When Au7In3Sn2Bi3 in P3m1 (-0.5% biaxial strain in the (0001) plane) is calculated with DFT (PBE), the volume is 25.2 A^3/atom.
When CrV3O6 in R3m is calculated with DFT (PBE), the volume is 18.7 A^3/atom.
When AgFeF4 in Cmmm, no. 65 (-1.5% uniaxial deformation along [100]) is calculated with PBE+U, the volume is 15.1 A^3/atom.
When Hf2SSe3 in P-3m1 (P-3m1 order with 25% unlike pairs) is calculated with MACE-MPA-0+D3(BJ) (machine-learned potential), the volume is 23.3 A^3/atom.
When HfZrAs4 in Pmn21, no. 31 is calculated with revPBE, the volume is 19.9 A^3/atom.
We ran DFT (PBE) on IrPdGeSi in Pmn21, no. 31 and found that its volume is 15.5 A^3/atom.
When ZrTi7N8 in P2/m (+2.4% uniaxial strain along [001]) is calculated with MACE-MPA-0 (machine-learned potential), the volume is 10.0 A^3/atom.
When CaTiO2S in P4/mmm, no. 123 is calculated with DFT-LDA, the volume is 14.1 A^3/atom.
As measured, Cu (Fm-3m) has a volume of 11.81 Å³/atom (diffraction). We ran TPSS on fcc copper and found that its volume is 11.4 A^3/atom.
When GaIn5N6 in P-6m2, no. 187 is calculated with r2SCAN meta-GGA, the volume is 14.3 A^3/atom.
We ran r2SCAN meta-GGA on Hf3N2O3 in Cmc21 and found that its volume is 13.8 A^3/atom.
Measurements on Bi2O2Se (I4/mmm) find a volume of 18.49 Å³/atom (diffraction). We ran PET-OMAD-S (machine-learned potential) on bismuth oxyselenide (Bi2O2Se) in I4/mmm, no. 139 and found that its volume is 18.2 A^3/atom.